Computed values

CO2 [#64] was studied in HSE06 hybrid DFT, where its theoretical VBM–CBM gap equals 8.4 eV. Within HSE06+D3, C20H17N3O3 [#1] (at a pressure of 2 GPa) is found to have a volume per atom of 9 Å³ per atom. In the lab, C20H17N3O3 (P1) at ambient pressure shows a volume of 10.45 Å³/atom (293 K, diffraction). Within DFT (PBEsol), Al4ZrGeO10 [#38] is found to have a m_e* of 0.54 m_e. Within DFT-LDA, CuRu4Ni3 [P2/m] is found to have a volume per atom of 12 Å³ per atom.